At the HSE06@PBE level, a freestanding sheet of BiSbSe2Te (#160) (1 layer) shows a calculated band gap of 1.36 eV. Experiment gives bulk BiSbSe2Te (tetradymite solid solution, R-3m) a band gap of 0.3 eV (77 K, scanning tunneling spectroscopy).
According to GFN1-xTB (tight binding), a neutral selenium-on-molybdenum antisite in TiMoS3Se (#156) (24-atom cell) (remark: doubtful: it relaxed to a cell whose proportions differ from the given one's by over 8%) has a DOS near EF (about ±0.4 eV) of 0.544 states/eV per atom.
According to GGA-PBEsol, the (110) TiMoNi4 surface (#12) (5.0 Å film) has a surface energy σ of 2.96 J/m².
According to GGA-PBEsol, TiGa3O6 (R3) has a formation energy from the elements of -2.15 eV/atom.
At the GGA-PBEsol level, the (001) ZrNbP surface (#62) (4.1 Å film) shows an average nearest-neighbor distance of 2.539 Å, a film thickness (nucleus to nucleus) of 2.512 Å and a separation of the closest pair of atoms of 2.498 Å.
At the HSE06 hybrid DFT level, the (100) LiP5 surface (#33) (15.8 Å film) (remark: doubtful: the cells may differ in a second way, such as a distortion that only some of them made, so their differences needn't come from the stated change) shows a calculated direct band gap of 1.535 eV.
According to DFT-LDA, a film, in (001) orientation, of HfO2 (about 8 Å thick, with V for the outermost Hf) has an ionization potential (IP) of 4.76 eV.
At the GGA-PBEsol level, a phosphorus atom occupying a sulfur lattice site (site 1 of 2) in Pb4S3Se (#123) (1 in 12) shows a unit cell dimension a of 4.189 Å, a c of 11.91 Å, a mean distance between the dopant and its 6 nearest neighbours of 2.903 Å and a relative change in volume per atom of -0.803 %.
According to PET-OMat-S (machine-learned potential), a gold atom occupying a platinum lattice site (6-fold site) in KPt2Se3 (#166) (1 in 8) has a substitutional energy of 1.41 eV.
According to HSE06@PBE, a freestanding sheet of Ge2SSe (#26) (4 layers) has a calculated direct band gap of 1.488 eV. Measurements on bulk Ge2SSe (alloy, Pnma) find a smallest direct gap of 1.38 eV (polarised absorption and photoreflectance).
At the GGA-PBE level, D023 ZrAl3 (#139) shows a DOS near EF (about ±0.2 eV) of 0.265 states/eV per atom.
According to PET-MAD-S 1.6 (machine-learned potential), a neutral strontium vacancy defect in BaSrSi4 (#119) (30-atom cell, from the pure elements) has an E_f of 3.34 eV.